Within r²SCAN, a two-dimensional structure of zirconium(II) bromide (ZrBr$_2$) is found to have a formation energy from the elements of -1.6 eV per atom.
Within GGA-PBEsol, Ba$_2$Zr$_2$Ti$_3$O$_{12}$ [No. 148] (+1.5% [11$\bar{2}$0] uniaxial strain) is found to have a volume per atom of 13 Å³ per atom.
Within PBE+D3, ordered Mg$_{0.5}$Zn$_{0.5}$Se [No. 156] (P3m1-ordered, unlike-pair fraction 50%) is found to have a calculated band-gap energy of 2.0 eV.
ordered PbZr$_{0.5}$Ti$_{0.5}$O$_3$ [No. 123] was studied in HSEsol, where its calculated smallest valence-to-conduction band gap at the same k-point equals 2.801 eV.
zinc-blende beryllium telluride was studied in HSE03, where its calculated smallest valence-to-conduction band gap at the same k-point equals 4.282 eV. When it is measured, the smallest direct gap is 4.1 eV (zinc blende, 300 K, optical reflection).
zinc-blende lead sulphide was studied in r²SCAN, where its calculated band-gap energy equals 1.0 eV. Experimentally, PbS (cubic, Fm-3m) has a band gap of 0.41 eV (298 K).
Within PW91, vanadium(IV) oxide(R) (+2% [001] uniaxial strain) is found to have a magnetic moment per atom of 0.3 μB/atom.
In4AlBPAs5 [Cm] was studied in GGA-PBEsol, where its formation energy from the elements equals -0.1 eV per atom.
Li2AgNiO3 [Pm] was studied in PBE+U, where its lattice parameter a equals 8.500 Å, its cell parameter along the b axis equals 4.212 Å, its c equals 8.572 Å and its conventional-cell β equals 90.10 deg.
Within GGA-PBEsol, orthorhombic calcium dichloride [No. 58] (remark: without LO-TO splitting) is found to have a highest Γ-point phonon frequency of 248 cm⁻¹.
Within GGA-PBE, TiCoGe$_2$ [No. 123] is found to have a volume per atom of 14 Å³ per atom.
Hg3Sb2 [Pn-3m] was studied in HSE, where its calculated band-gap energy equals 0.0 eV.
Within GGA-PBEsol, ordered Sr$_{0.5}$Ca$_{0.5}$Cd$_2$Bi$_2$ [No. 10] (under biaxial strain of -1.5% in the (001) plane) is found to have a longest center-to-vertex distance in the Bi coordination polyhedron of 3.336 Å and a (001) out-of-plane strain of 1.242 %.
Within GGA-PBEsol, Ag$_3$Cu$_3$Sn$_2$ [No. 25] is found to have an electronic density of states near the Fermi level (within about 0.2 eV) of 0.272 states/eV per atom.
layered Li$_2$MnO$_3$ was studied in AM05, where its magnetic moment per atom equals 0.0 μB/atom.
potassium tetrafluoroindate (KInF$_4$) [No. 140] was studied in PBEsol+D3(BJ) (remark: doubtful), where its harmonic mean of the directional hole effective masses equals 3.272 m_0.
Within rVV10, Ca$_2$TiSnO$_6$ [No. 99] is found to have a mass per unit volume of 4.172 g/cm³, a mean NN distance of 2.028 Å, a lattice parameter a of 3.812 Å, a c of 9.387 Å and an average nearest-neighbor distance at the 8-coordinate Ca site of 2.595 Å.
Within HSE03, Al2AsSb [R3m] is found to have a calculated smallest valence-to-conduction band gap at the same k-point of 0.907 eV.
A two-dimensional structure of ordered Si$_{0.5}$Ge$_{0.5}$SSe was studied in MS2, where its electron affinity χ equals 5.8 eV.
Within rigid-ion Morse (force field), ordered Mg$_{0.6}$Zn$_{0.4}$O [No. 166] is found to have a volume per atom of 9 Å³ per atom.
Within GGA-PBE, Fe$_2$PtNi$_9$ [No. 123] (+2% [100] uniaxial strain, lateral dimensions fixed) is found to have a magnetic moment per atom of 1.0 μB/atom.
Within GGA-PBEsol, ZrP2 [Pnma] (-1.5% uniaxial strain along [010]) is found to have a volume per atom of 16 Å³ per atom. As measured, unstrained ZrP2 (Pnma) has a volume of 16.69 Å³/atom (diffraction).
Within PBE+D3(BJ), NbW2MoSe8 [Pmm2] (-3% uniaxial strain along [001]) is found to have a strain energy E$_s$ of 10.49 meV/atom and a uniaxial stress σ (positive in tension) of -5.653 GPa.
Within r2SCANh, Sr$_2$Zr$_2$O$_5$Te [No. 97] (at p = 2 GPa) is found to have a calculated band-gap energy of 2.5 eV.